First-principles data

Formula, Symmetry, System, expt., Theory, Theoretical band gap [eV]
Hf2 S6 Zr1, -, atomically thin sheet, -, HSE06@PBE, 2.1
NaCl-type barium monotelluride, -, "(110) facet, d_slab = 12.5 Å", -, hybrid DFT (HSE06), 1.9
L12 Co₃Pd, -, -, -, DFT (PBEsol), 0.0
4H-carborundum, -, "(101̄0) facet, H-capped slab of thickness 8.1 Å", "bulk SiC (4-layer polytype, P63mc): band gap = 3.27 eV (optical)", WC, 2.7
ZrSi2N4, Cc, -, -, DFT (PBE), 1.8
In2AlGaSe4, -, sheet, -, DFT (PBEsol), 1.5
Al2Si2O7, -, "(001) film, about 9 Å thick (on the ordered crystal's own axes), with Sc for the outermost Al", -, hybrid DFT (HSE06), 3.2
rock-salt stannous telluride, Fm3̄m, "(001) facet, d_slab = 12.6 Å", "bulk SnTe (rock salt, Fm-3m): band gap = 0.18 eV", HSEsol, 0.6
W2Ta2S3Te4Se, P3m1, -, -, DFT (r2SCAN), 0.0
rock-salt NaCl, Fm-3m, -, "band gap = 8.5 eV (rock-salt, approximate)", HSE06@PBE, 6.3
Cu1 Li1 Sn2, P3̄m1, "(112̄0) facet, d_slab = 8.5 Å", -, DFT (PBE), 0.0
LaTaO₄ (lanthanum orthotantalate), P2/c, "(010) facet, d_slab = 11.3 Å", -, DFT (PBEsol), 3.8
B2 rubidium chloride, -, -, "RbCl (rocksalt, Fm-3m): band gap = 8.2 eV (80 K, direct, Γ15(3/2)-Γ1 interband threshold, optical absorption)", HSE06@PBE, 6.4
Cl1 F3 Rb4, Pm3̄m, -, -, PBE+D3, 5.0
Sb2SSeI2, Pmc21, "sheet, 1 layer", -, HSE06@PBE, 2.4
Sc3Al2InN6, Cm, -, -, hybrid DFT (HSE06), 2.4